With r2SCAN+rVV10, we obtain for ordered CuBr0.5Cl1.5 (space group C2/m) a mean atomic volume of 22.1 Å^3/atom. Calculations on La3NpO6Cl3 (space group P63/m) with r2SCAN meta-GGA yield a mean atomic volume of 17.0 Å^3/atom. With r2SCAN meta-GGA, we obtain for Cs3Er(PO4)2 (space group P-3m1) a mean atomic volume of 17.5 Å^3/atom. With r2SCAN meta-GGA, we obtain for BaAg2In5 (space group Immm) a mean atomic volume of 26.0 Å^3/atom. Calculations on Ni3Cr2V(PO4)6 (space group R3) with r2SCAN+U yield a mean atomic volume of 11.5 Å^3/atom. Calculations on Rh2S3 (space group R-3) with r2SCAN meta-GGA yield a mean atomic volume of 17.4 Å^3/atom. When Rh2S3 (Pbcn) is measured, the volume is 15.54 Å³/atom (diffraction). Calculations on PtAuGa2 (space group C2/m) with r2SCAN meta-GGA yield a mean atomic volume of 17.9 Å^3/atom. With r2SCAN meta-GGA, we obtain for ScPd2Al4 (space group Pnma) a mean atomic volume of 16.6 Å^3/atom.